ZrCl4 (space group P2/c) / SevenNet-l3i5+D3(BJ) (machine-learned potential) / average volume per atom 27.7 Å3/atom; vs expt.: volume = 27.82 Å³/atom (diffraction)
zinc-blende BeSe (space group F-43m), -2.4% uniaxial strain along [111] / GGA-PBEsol / average volume per atom 16.6 Å3/atom